Calculated properties

According to PBEsol, Co₆Pd intermetallic (space group C2/m) ((100)-plane biaxial strain: -3%, cell clamped out of plane) has a density of states within about 0.2 eV of the Fermi energy of 1.023 states/eV per atom, a spin polarisation of the electronic states near the Fermi level of -67.47 %, a maximum local spin moment of 1.629 Bohr magnetons and a ⟨σ∥⟩ (tension positive) of -18.02 GPa.
At the revPBE level, antiperovskite Fe₃GaN (ferromagnetic (111) planes stacked antiferromagnetically) shows a maximum local spin moment of 1.748 Bohr magnetons.
According to PBEsol, rock-salt AgCl (space group Fm-3m) (+1.5% biaxial strain in the (110) plane) has an energy relative to the unstrained structure of 1.013 meV/atom and a ⟨σ∥⟩ (tension positive) of 0.571 GPa.
According to PET-MAD-S 1.6 (machine-learned potential), ZrPN₃ (space group Amm2) has a bulk elastic modulus of 178 GPa.
According to MACE-MPA-0 (machine-learned potential), GeSi₆C₆Sn (space group R3m) (ε_[112̄0] = +1%, uniaxial) has an energy relative to the unstrained structure of 0.878 meV/atom and an axial stress under uniaxial loading (tensile positive) of 2.253 GPa.
At the optB88-vdW level, cesium strontium chloride (CsSrCl₃) (space group Cm) (ε_[100] = -1.5%, uniaxial) (remark: doubtful) shows a V/N of 35.9 Å^3/atom.
According to PBE0@PBE, In₄AsP₃ (space group P4̄3m) has a computed band gap of 1.39 eV.
According to PBE, PbSnSTe (space group P4/mmm) (under 3 GPa pressure) has a computed band gap of 0.00 eV.
According to MACE-MPA-0 (machine-learned potential), SnSeO₅ (space group Pnma) has an E_form of -1.02 eV atom⁻¹.
At the r2SCAN level, tantalum aluminum carbide (Ta₂Al₃C₄) (space group P6₃/mmc) (ε_[11̄00] = -1%, uniaxial) shows a mean lateral strain ε_lat of 0.276 %.
At the GFN1-xTB (tight binding) level, NbWS3Se (space group C2/m) (-1.5% biaxial strain in the (100) plane) shows a ⟨σ∥⟩ (tension positive) of -2.652 GPa.
According to SevenNet-l3i5+D3(BJ) (machine-learned potential), Ga₂SeS (space group P6₃mc) (ε_[11̄00] = -2%, uniaxial) has an energy relative to the unstrained structure of 2.106 meV/atom and an axial stress under uniaxial loading (tensile positive) of -1.467 GPa.
At the PBE level, AuGaPAs (space group Pm) shows a density of states within about 0.4 eV of the Fermi energy of 0.391 states/eV per atom.
At the r2SCAN level, B-Ta₂O₅ ((010)-plane biaxial strain: +2.25%, cell clamped out of plane) shows a mean distance to the closest neighbouring atom of 1.903 Å, a minimum distance from O to its nearest neighbors of 1.846 Å and a longest O–X distance (X = first-shell neighbor) of 2.175 Å.
At the PBEsol level, Eu3Pt4In4 (space group I-43m) (on the lattice of Eu3Ni4In4) shows a mean distance to the closest neighbouring atom of 2.610 Å and a Pt-site bond length averaged over the 7 nearest neighbours of 2.623 Å.
Measurements on AlP (F-43m) find a Debye temperature of 687 K (300 K). According to r2SCAN, wurtzite AlP has a polycrystalline shear wave velocity of 4.623 km s⁻¹ and a Debye temperature from elastic wave velocities of 558.5 K.
Experimentally, ZnCr2S4 (Fd-3m) has a volume of 17.78 Å³/atom (diffraction). According to PBEsol, spinel ZnCr₂S₄ (space group Fd3̄m) has a V/N of 17.2 Å^3/atom.
According to optB88-vdW, PtPd3Ni2Si3 (space group Amm2) (+1% uniaxial strain along [001]) has a computed band gap of 0.00 eV.
At the PBE level, Mn₂HgSn intermetallic (space group Pmmm) (+3% equibiaxial strain in (100)) shows a density of states within about 0.4 eV of the Fermi energy of 0.683 states/eV per atom, a maximum local spin moment of 3.588 Bohr magnetons, an energy relative to the unstrained structure of 9.189 meV/atom and a ⟨σ∥⟩ (tension positive) of 2.630 GPa.
According to PBE, silver tantalum niobium oxide (Ag₂TaNbO₆) (space group R3) (+1% equibiaxial strain in (0001)) has a computed band gap of 2.12 eV.
According to PBEsol, vanadium iridium tantalum oxide (VIr₂TaO₈) (space group Cmm2) has a V/N of 10.7 Å^3/atom.
According to r2SCAN+rVV10, TeSnO₄ (space group Cmmm) (remark: doubtful: it includes the strain energy of another functional's geometry) has an E_form of -1.41 eV atom⁻¹.
At the PBE level, In6As5Sb (space group Pm) (remark: without LO-TO splitting) shows a highest Γ-point phonon frequency of 205 1/cm.
At the LDA level, NaCl-type AgF shows a mean Fermi speed of 2.237 10⁵ m/s.